Calculated properties

We ran PBEsol on ZrNbGe2O8 [P-4m2] and found that its formation energy from the elements is -2.3 eV/atom.
When the barium titanium oxide BaTiO3 [P4mm] (on the lattice of PbTiO3) is calculated with GW (G0W0@PBE), the calculated Eg is 3.6 eV. When BaTiO3 (P4mm) is measured, the band gap is 3.2 eV (undoped).
We ran SCAN on the cadmium selenide CdSe [P6_3/mmc] and found that its volume is 23 Å³/atom. As measured, CdSe (P63mc) has a volume of 28.05 Å³/atom (diffraction).
When Sr2HfZrO6 [P4/mmm] (on the lattice of Ca2HfZrO6) is calculated with PBE, the calculated minimum vertical band gap is 3.750 eV.
When MnFe4Co3 [Pm] is calculated with PET-OMat-S (machine-learned potential), the volume is 11 Å³/atom.
We ran TPSS on the titanium silicide TiSi [Fm-3m] and found that its average DOS within approximately ±0.2 eV of the Fermi level is 0.282 states/eV per atom and its mean Fermi speed is 3.525 10⁵ m/s.
When Pb2BiTaO6 [Amm2] (-2.25% biaxial strain in the (001) plane, other dimensions held) is calculated with PBE, the CBM effective mass is 0.49 m₀.
We ran rigid-ion Morse (force field) on alpha-AlLiO2 [R-3m] (remark: without LO-TO splitting) and found that its top zone-centre optical mode is 849 cm^-1.